DFT results

DFT (PBEsol) predicts that tetragonal HgSnS$_{2}$ (P-4m2) (remark: without LO-TO splitting) has a highest zone-center phonon of 244 cm-1.
DFT-LDA gives trigonal Te (P3121) (remark: without LO-TO splitting) a highest zone-center phonon of 126 cm-1. Experiment gives it a highest zone-centre phonon of 140 cm⁻¹ (trigonal, 300 K, Raman scattering).
PET-OMat-S (machine-learned potential) gives rhombohedral As$_{2}$RuFeO$_{6}$ (R3m) (remark: without LO-TO splitting) a highest zone-center phonon of 734 cm-1.
DFT (PBEsol) gives tetragonal Cs$_{3}$BrI$_{2}$ (P4/mmm) (+1.5% equibiaxial strain in (001)) (remark: without LO-TO splitting) a highest zone-center phonon of 85 cm-1.
DFT (PBEsol) gives LiNbO3 (Amm2) (remark: without LO-TO splitting) a highest zone-center phonon of 710 cm-1. Measurements on LiNbO3 (R-3) find a highest zone-centre phonon of 738 cm⁻¹ (powder, Raman scattering).
PET-OMat-S (machine-learned potential) predicts that rhombohedral AlBNSb (R3m) (remark: without LO-TO splitting) has a highest zone-center phonon of 804 cm-1.
MACE-MPA-0 (machine-learned potential) predicts that orthorhombic TiCsTeSe (Pmm2) (remark: without LO-TO splitting) has a highest zone-center phonon of 184 cm-1.
r2SCAN meta-GGA predicts that cubic AlPd$_{3}$ (Pm-3m) (remark: without LO-TO splitting) has a highest zone-center phonon of 232 cm-1.
DFT (PBEsol) gives tetragonal Sr$_{2}$H$_{2}$ClBr (P4mm) (under +2.25% shear between [110] and [001]) (remark: without LO-TO splitting) a highest zone-center phonon of 939 cm-1.
DFT (PBEsol) gives Cs2S3 (Cmc21) (+2% biaxial strain in the (010) plane, other dimensions held) (remark: without LO-TO splitting) a highest zone-center phonon of 460 cm-1.
r2SCAN meta-GGA gives rock-salt ZrN (Fm-3m) (remark: without LO-TO splitting) a highest zone-center phonon of 488 cm-1.
DFT (PBEsol) predicts that rhombohedral AlInN$_{2}$ (R-3m) (remark: without LO-TO splitting) has a highest zone-center phonon of 607 cm-1.
DFT-LDA gives wurtzite CdTe (P63mc) (remark: without LO-TO splitting) a highest zone-center phonon of 153 cm-1. Measurements on CdTe (F-43m) find a highest zone-centre phonon of 141 cm⁻¹ (Raman scattering).
DFT-LDA predicts that orthorhombic ScBSb$_{2}$ (Pmma) (remark: without LO-TO splitting) has a highest zone-center phonon of 635 cm-1.
CHGNet 0.3.0 (machine-learned potential) gives tetragonal WSnO$_{5}$ (I4mm) (remark: without LO-TO splitting) a highest zone-center phonon of 930 cm-1.
DFT (PBE) gives an atomically thin sheet of AlI$_{3}$ (remark: without LO-TO splitting) a highest zone-center phonon of 327 cm-1.
GFN1-xTB (tight binding) predicts that monoclinic Ge$_{2}$Si$_{3}$ (C2/m) (remark: without LO-TO splitting) has a highest zone-center phonon of 435 cm-1.
MACE-MPA-0 (machine-learned potential) predicts that Ag7MnAs4 (P-42m) (remark: without LO-TO splitting) has a highest zone-center phonon of 222 cm-1.
MACE-MPA-0 (machine-learned potential) gives rhombohedral Ir$_{4}$GeSi (R-3m) (remark: without LO-TO splitting) a highest zone-center phonon of 348 cm-1.
MACE-MPA-0 (machine-learned potential) gives orthorhombic TiTa$_{2}$Si$_{6}$ (C222) (remark: without LO-TO splitting) a highest zone-center phonon of 409 cm-1.
DFT (PBE) predicts that tetragonal SnHgSTe (P4/mmm) (remark: without LO-TO splitting) has a highest zone-center phonon of 120 cm-1.
MACE-MPA-0+D3(BJ) (machine-learned potential) gives MgAl2S2Se2 (R-3m) (-0.8% biaxial strain in the (0001) plane) (remark: without LO-TO splitting) a highest zone-center phonon of 569 cm-1.
PET-OMat-S (machine-learned potential) gives cubic MnMg$_{4}$N$_{4}$ (P-43m) (remark: without LO-TO splitting) a highest zone-center phonon of 592 cm-1.
MACE-MPA-0 (machine-learned potential) gives FeSi-type OsSi (P213) (+2% biaxial strain in the (111) plane, other dimensions held) (remark: without LO-TO splitting) a highest zone-center phonon of 486 cm-1.
SevenNet-0+D3(BJ) (machine-learned potential) predicts that a sheet of SnSe2 (-1.2% biaxial strain in its plane) (remark: without LO-TO splitting) has a highest zone-center phonon of 202 cm-1.
optB88-vdW gives AuCuSn2 (P-3m1) (remark: without LO-TO splitting) a highest zone-center phonon of 207 cm-1.
PET-OMAD-S (machine-learned potential) predicts that trigonal TaSiGe$_{2}$ (P3m1) (remark: without LO-TO splitting) has a highest zone-center phonon of 367 cm-1.
GFN1-xTB (tight binding) predicts that rhombohedral Sn$_{2}$GeSi$_{7}$ (R3m) (remark: without LO-TO splitting) has a highest zone-center phonon of 503 cm-1.
PBE+D3(BJ) gives gray selenium (Se) (uniaxial strain ∥ [11-20]: -2.25%, transverse dimensions constant) (remark: without LO-TO splitting) a highest zone-center phonon of 204 cm-1. As measured, unstrained Se (trigonal, P3121) has a highest zone-centre phonon of 237 cm⁻¹ (A1 mode, Raman scattering).
DFT (PBE) gives GaAlP2 (P3m1) (+0.75% uniaxial strain along [11-20]) (remark: without LO-TO splitting) a highest zone-center phonon of 434 cm-1.
MACE-MPA-0 (machine-learned potential) predicts that orthorhombic Hf$_{2}$SrCaO$_{6}$ (Amm2) (remark: without LO-TO splitting) has a highest zone-center phonon of 804 cm-1.
DFT (PBEsol) gives cubic CdPd$_{2}$Li (Fm-3m) (remark: without LO-TO splitting) a highest zone-center phonon of 347 cm-1.